Calculations on Ag8SO3 (F-43m) with LDA yield a volume of 19 Å³/atom.
Calculations on trigonal AlGaPSb (P3m1, trigonal) with PBE+D3(BJ) yield a volume of 24 Å³/atom.
With EAM (force field), we obtain for CsCl-type AuMg a volume of 19 Å³/atom. Experiment gives it a volume of 17.31 Å³/atom (diffraction).
Calculations on WZ InP with MACE-MPA-0+D3(BJ) (machine-learned potential) yield a volume of 26 Å³/atom. Experiment gives InP (F-43m) a volume of 25.27 Å³/atom (diffraction).
Calculations on monoclinic In₄SSe₂Te (Pm, monoclinic) with r2SCAN+D4 yield a volume of 31 Å³/atom.
With PBE, we obtain for orthorhombic CoFeN (Pmn2₁, orthorhombic) a volume of 9 Å³/atom.
Calculations on orthorhombic Al₂CdGa₂MgO₈ (Imm2, orthorhombic) with MACE-MPA-0+D3(BJ) (machine-learned potential) yield a volume of 11 Å³/atom.
Calculations on rhombohedral BiSbSe₃ (R3m, rhombohedral) with PBE+D3(BJ) yield a volume of 27 Å³/atom.
Calculations on rhombohedral Be₅Cd (R32, rhombohedral) with PBEsol yield a volume of 10 Å³/atom.
Calculations on monoclinic Hf₂S₄Se₂Zr (Cm, monoclinic) with r2SCAN+D3(BJ) yield a volume of 23 Å³/atom.
Calculations on tetragonal In (I4/mmm, tetragonal) with MACE-MPA-0 (machine-learned potential) (remark: doubtful) yield a volume of 27 Å³/atom. Measurements on In (I4/mmm) find a volume of 26.14 Å³/atom (diffraction).
With PBEsol, we obtain for Ti7CrCN3 (C2) a volume of 12 Å³/atom.
Calculations on cubic MoTe₂ (Pa-3, cubic) with PET-OMat-S (machine-learned potential) yield a volume of 25 Å³/atom. As measured, MoTe2 (P63/mmc) has a volume of 24.96 Å³/atom (diffraction).
With PET-MAD-S 1.6 (machine-learned potential), we obtain for tetragonal AlF₅K₂ (P4/mmm, tetragonal) a volume of 16 Å³/atom. In experiments on it, the volume is 16.45 Å³/atom (diffraction).
Calculations on tetragonal CuHfN₂Rb (P-4m2, tetragonal) with PBE+U yield a volume of 19 Å³/atom.
With PBEsol, we obtain for Bi2AlGaO6 (R3) a volume of 11 Å³/atom.
With MACE-MPA-0 (machine-learned potential), we obtain for Cd2AlIn3O8 (R-3m) a volume of 13 Å³/atom.
Calculations on ferroelectric LiTaO3 (R3c) with LDA yield a volume of 10 Å³/atom. As measured, LiTaO3 (R3c) has a volume of 10.57 Å³/atom (293 K, diffraction).
Calculations on rhombohedral LiNbO₃ (R3c, rhombohedral) with PBE yield a volume of 11 Å³/atom. Experiment gives it a volume of 10.55 Å³/atom (diffraction).
With PBEsol, we obtain for corundum-type O₃Ti₂ (R-3c, rhombohedral) a volume of 10 Å³/atom. As measured, it has a volume of 10.53 Å³/atom (diffraction).
Calculations on Föppl-structure LiO with MACE-MPA-0 (machine-learned potential) yield a volume of 9 Å³/atom. In the lab, it shows a volume of 8.37 Å³/atom (diffraction).
Calculations on orthorhombic AsGaInP (I2₁2₁2₁, orthorhombic) with PET-OMat-S (machine-learned potential) yield a volume of 25 Å³/atom.
Calculations on tetragonal HfO₈Si₂Zr (I-4m2, tetragonal) with SevenNet-l3i5+D3(BJ) (machine-learned potential) yield a volume of 11 Å³/atom.
Calculations on cubic CoNbPb (F-43m, cubic) with PBEsol yield a volume of 18 Å³/atom.
With r2SCAN, we obtain for monoclinic AuI₃Rb (C2/m, monoclinic) a volume of 42 Å³/atom. In experiments on AuI3Rb (C2/m), the volume is 40.85 Å³/atom (295 K, diffraction).
With PBEsol, we obtain for rhombohedral Al₂NP (R-3m, rhombohedral) a volume of 12 Å³/atom.
Calculations on AuGa (Pnma) with PBEsol yield a volume of 17 Å³/atom. Experiment gives AuGa (Pnma) a volume of 17.14 Å³/atom (diffraction).
With PBE, we obtain for rhombohedral Cd₂SeTe (R3m, rhombohedral) a volume of 33 Å³/atom.
With PBE, we obtain for bcc Sr a volume of 54 Å³/atom. Measurements on Sr (Fm-3m) find a volume of 56.32 Å³/atom (diffraction).
With MEAM (force field), we obtain for dhcp Co a volume of 11 Å³/atom. Measurements on Co (Fm-3m) find a volume of 11.13 Å³/atom (diffraction).
With Stillinger-Weber (force field), we obtain for tetragonal SeTeZn₂ (P-4m2, tetragonal) a volume of 26 Å³/atom.
Calculations on monoclinic Cd₂MgSSe₂ (P2₁, monoclinic) with MACE-MPA-0 (machine-learned potential) yield a volume of 28 Å³/atom.